Simulation summary

We ran DFT (LDA) on HfNb₃Al₂C₂ (P3m1) and found that its DOS within ~0.2 eV of E_F is 0.372 states/eV per atom.
We ran DFT-PBEsol on Mg₂AuCd (Fm3̄m) and found that its DOS within ~0.2 eV of E_F is 0.282 states/eV per atom, its mean carrier speed at the Fermi energy is 12.85 10⁵ m/s, its modulus of rigidity (Hill average) is 24.37 GPa, its polycrystalline Young's modulus (Hill) is 65.75 GPa, its second-order elastic constant C11 is 81.91 GPa and its second-order elastic constant C12 is 67.93 GPa.
When PbSiGe₂ (Pmm2) (+1.5% strain applied along the [100] axis) is calculated with rev-vdW-DF2 (remark: doubtful), the DOS within ~0.2 eV of E_F is 0.105 states/eV per atom.
We ran PW91 on ZrSiTe (P4/nmm) (remark: doubtful) and found that its DOS within ~0.2 eV of E_F is 0.119 states/eV per atom.
When NbNiSi₂ (I4̄m2) (using the NbNiAl₂ cell parameters) is calculated with DFT-PBE, the DOS within ~0.2 eV of E_F is 0.598 states/eV per atom, the mean carrier speed at the Fermi energy is 3.391 10⁵ m/s and the largest on-site spin moment is 0.000 μB.
When NbTa2Al6 (C222) is calculated with DFT-PBEsol, the DOS within ~0.2 eV of E_F is 0.725 states/eV per atom.
We ran DFT-PBEsol on C15 NbCo₂ (Fd3̄m) (biaxial ε_∥ = +1%, (001) plane) and found that its DOS within ~0.2 eV of E_F is 1.679 states/eV per atom.
We ran DFT-PBE on HfTa2C2Si (P3m1) (+1.5% shear strain between [0001] and [1-100]) and found that its DOS within ~0.2 eV of E_F is 0.413 states/eV per atom, its elastic strain energy is 0.427 meV atom⁻¹ and its τ is 0.926 GPa.
When L10 NiPt (P4/mmm) is calculated with DFT-PBEsol, the DOS within ~0.2 eV of E_F is 1.494 states/eV per atom, the mean carrier speed at the Fermi energy is 3.143 10⁵ m/s, the spin polarization P close to the Fermi level is -44.53 % and the largest on-site spin moment is 0.691 μB. Experimentally, Ni0.5Pt0.5 (alloy, Fm-3m) has an ordered moment of 0.28 μB (for Ni, magnetic diffuse neutron scattering).
We ran DFT (r2SCAN) on PtInSn (F4̄3m) (+2.4% strain applied along the [001] axis) and found that its DOS within ~0.2 eV of E_F is 0.305 states/eV per atom and its mean carrier speed at the Fermi energy is 10.83 10⁵ m/s.
We ran rSCAN on Cu3S2Se (P3m1) (at 3 GPa) and found that its DOS within ~0.2 eV of E_F is 0.758 states/eV per atom.
We ran GFN1-xTB (tight binding) on NbWS2Se2 (P3m1) and found that its DOS within ~0.2 eV of E_F is 0.770 states/eV per atom, its second-order elastic constant C11 is 139.0 GPa, its second-order elastic constant C12 is 35.18 GPa, its second-order elastic constant C13 is 16.24 GPa, its second-order elastic constant C33 is 91.23 GPa and its second-order elastic constant C44 is -4.00 GPa.